DFT results

WMnGa4 in P6422
functional: r²SCAN
V/N: 15.1 Å³ per atom

trigonal Ba₂BeH₆ in P3m1, no. 156
functional: HSE06
calculated direct band gap: 3.79 eV

Fe2AlGe in Fm-3m
functional: r²SCAN
ΔEf: 0.03 eV/atom

rhombohedral MgSn(OH)₆ in R3, no. 146
functional: PET-MAD, harmonic (on a structure that the potential relaxed and DFT didn't)
MLIP-predicted lowest ω_opt(Γ) (< 0 if imaginary): -110 1/cm
highest zone-centre mode wavenumber from an ML force field neglecting LO/TO splitting: 3668 1/cm
lowest cell-doubling zone-boundary phonon frequency (MLIP, imaginary modes shown as negative): -50 1/cm
frequency of the most unstable phonon mode with a machine-learned interatomic potential (negative, or 0 if all modes are stable): -110 1/cm
maximum phonon frequency (machine-learning potential): 3677 1/cm

Cs2RbCoF6 in Fm-3m
functional: r²SCAN
D_calc: 4.71 g cm⁻³
signed distance to the hull of all other phases (positive above): -30 meV/atom
cohesive energy per atom: 3.98 eV/atom

orthorhombic Os₆Ir in Pnma, no. 62
functional: r²SCAN
shear modulus: 266 GPa
elastic modulus: 660 GPa

orthorhombic Sc₂TiCrC₄ in Immm, no. 71, spin-restricted
functional: r²SCAN
calculated energy gap: 0.00 eV

rhombohedral K₂Ga₂Ti₃O₁₀ in R3, no. 146
functional: r²SCAN
ΔEf: -2.68 eV/atom

Fe6GaGe in Fm-3m
functional: r²SCAN
D_calc: 8.16 g cm⁻³
signed distance to the hull of all other phases (positive above): -2 meV/atom
cohesive energy per atom: 4.44 eV/atom
N(EF): 0.43 per eV per atom

monoclinic Na₄SnO₃ in Cc, no. 9
functional: PBE
V/N: 17.3 Å³ per atom

tetragonal Ra₂TiPoO₆ in I4mm, no. 107
functional: r²SCANh
ΔEf: -2.59 eV/atom

monoclinic CASN in P2₁, no. 4
functional: HSE06
calculated energy gap: 4.74 eV
lab value: CaAlSiN3 (orthorhombic, Cmc21): band gap 4.91 eV

hexagonal Ti₅Ge₃ in P6₃/mcm, no. 193
functional: r²SCAN
D_calc: 5.92 g cm⁻³
signed distance to the hull of all other phases (positive above): -54 meV/atom
cohesive energy per atom: 5.13 eV/atom
N(EF): 0.55 per eV per atom

rhombohedral Lu₄V₃ReO₁₄ in R3̄m, no. 166
functional: r²SCAN+U
E(lowest non-FM order) − E(FM): 27 meV per magnetic atom

rhombohedral K₃Na₂Se₄I in R3̄m, no. 166
functional: r²SCAN+rVV10
signed distance to the hull of all other phases (positive above): 29 meV/atom

triclinic SrBC₂Cl in P1, no. 1
functional: HSE06
calculated direct band gap: 0.72 eV

orthorhombic Ba₃GeO in Pnma, no. 62
functional: r²SCAN
net magnetization: 0.00 μ_B/atom

monoclinic lithium iron(III) oxide in C2/c, no. 15
functional: r²SCAN+U
calculated direct band gap: 2.54 eV

orthorhombic Lu₆VSb₂ in Cmcm, no. 63
functional: r²SCAN
D_calc: 9.71 g cm⁻³
signed distance to the hull of all other phases (positive above): 84 meV/atom
cohesive energy per atom: 4.45 eV/atom
N(EF): 0.79 per eV per atom

cubic Cd₃In₂Si₃O₁₂ in Ia3̄d, no. 230
functional: HSE06
calculated direct band gap: 3.92 eV
D_calc: 6.04 g cm⁻³
signed distance to the hull of all other phases (positive above): 16 meV/atom

tetragonal Mn₂FeRhPt₂ in P4/nmm, no. 129
functional: r²SCAN
D_calc: 12.77 g cm⁻³
signed distance to the hull of all other phases (positive above): 47 meV/atom
cohesive energy per atom: 5.19 eV/atom
N(EF): 0.35 per eV per atom

RbPbF3 in I4/mcm
functional: HSEsol
calculated direct band gap: 4.27 eV
D_calc: 5.65 g cm⁻³
signed distance to the hull of all other phases (positive above): 28 meV/atom

cubic Ti₂CoBe in Fm3̄m, no. 225
functional: PBE
net magnetization: 0.00 μ_B/atom

ZrTiF6 in Fm-3m
functional: r²SCAN
ΔEf: -3.71 eV/atom

rhombohedral YNb₄N₅ in R3̄m, no. 166
functional: r²SCAN
V/N: 11.2 Å³ per atom

NaLaS2 in I41/amd
functional: r²SCAN
calculated energy gap: 2.79 eV

triclinic CdTcI₂Cl₄ in P1̄, no. 2
functional: HSE06
calculated energy gap: 0.80 eV

K3AuH5 in I4/mcm
functional: r²SCAN
D_calc: 3.24 g cm⁻³
signed distance to the hull of all other phases (positive above): 58 meV/atom
cohesive energy per atom: 2.17 eV/atom
N(EF): 0.17 per eV per atom

Tm4Ni2InGe4 in C2/m
functional: PBE
V/N: 19.4 Å³ per atom
lab value: volume 19.06 Å³/atom (293 K, diffraction)

rhombohedral CaCu₂Ga in R3̄m, no. 166
functional: r²SCAN
V/N: 18.9 Å³ per atom

cubic AuBeAl in F4̄3m, no. 216
functional: r²SCAN
shear modulus: 17.8 GPa
elastic modulus: 51 GPa

hexagonal KLiSiF₆ in P6₃mc, no. 186
functional: a learned potential
energy of the lowest competing structure found in a search relative to this crystal (both relaxed with a machine-learning potential, not DFT): -39 meV/atom